LiMgPdSn-type MnFeCoSi by r²SCAN -> compression modulus 238 GPa
Pa2CN2 (P-3m1) by r²SCAN -> compression modulus 211 GPa
NiSiP$_{2}$ (P$\bar{4}$m2) by r²SCAN -> compression modulus 118 GPa
Li$_{6}$O$_{2}$(O$_{2}$) (C2/m) by r²SCAN -> compression modulus 80 GPa
MgInGaO$_{4}$ (R3m) by r²SCAN -> compression modulus 169 GPa
La$_{5}$Cu$_{4}$P$_{4}$O$_{4}$Cl$_{2}$ (I4/mmm) by r²SCAN -> compression modulus 87 GPa
Sc$_{2}$MoO$_{6}$ (P321) by r2SCAN+U -> compression modulus 168 GPa
Ir4HgP12 (Im-3) by r²SCAN -> compression modulus 182 GPa
Ba$_{3}$TiS$_{4}$F$_{2}$ (P$\bar{1}$) by r²SCAN -> compression modulus 32 GPa
NaLiGa2S4 (I-4) by r2SCAN+rVV10 -> compression modulus 44 GPa
NiFeF6 (P-1) by r2SCAN+U -> compression modulus 39 GPa
LuCoC$_{2}$ (Amm2) by r²SCAN -> compression modulus 189 GPa
Li$_{2}$PtF$_{6}$ (lithium hexafluoroplatinate(IV)) (P$\bar{3}$1m) by r²SCAN -> compression modulus 66 GPa
MgZn$_{12}$ (I4/mmm) by r²SCAN -> compression modulus 84 GPa
Tl$_{3}$(BH$_{4}$)Cl$_{2}$ (P3m1) by vdW-DF-cx -> compression modulus 18 GPa
NaCl-type tin selenide by r2SCAN+rVV10 -> compression modulus 56 GPa; vs experimental value: SnSe (Pnma): bulk modulus = 31 GPa (isothermal)
La$_{2}$MgSnO$_{6}$ (P2$_{1}$/c) by r²SCAN -> compression modulus 148 GPa
LiSc2F7 (P4/mbm) by r²SCAN -> compression modulus 99 GPa
Na2LiBiO4 (P2/c) by r²SCAN -> compression modulus 73 GPa
Li$_{2}$SrGeO$_{4}$ (lithium strontium germanate) (I$\bar{4}$2m) by r²SCAN -> compression modulus 91 GPa
2H-LiNbSe$_{2}$ (P6$_{3}$/mmc) by r²SCAN -> compression modulus 69 GPa
CeP2O7 (R-3), no spin by r²SCAN -> compression modulus 23 GPa
SmNbO$_{4}$ (samarium niobate) (P2/c) by r²SCAN -> compression modulus 162 GPa
LiNO2 (Imm2) by r²SCAN -> compression modulus 42 GPa
LaLuAl$_{2}$O$_{6}$ (Pmn2$_{1}$) by r²SCAN -> compression modulus 205 GPa
perovskite potassium nickel trifluoride (Pm$\bar{3}$m) by r2SCAN+U -> compression modulus 86 GPa; vs experimental value: bulk modulus = 83.41 GPa (perovskite, 298 K, isothermal, ultrasonic pulse)
CaRu$_{3}$B$_{2}$ (P6/mmm) by GGA-PBEsol -> compression modulus 218 GPa
Ga$_{2}$SnSiS$_{6}$ (P1) by r2SCAN+rVV10 -> compression modulus 28 GPa
Sm2VO4(PO4) (I-4m2) by r²SCAN -> compression modulus 137 GPa
BiSbO$_{4}$ (bismuth antimonate) (P2/c) by r²SCAN -> compression modulus 131 GPa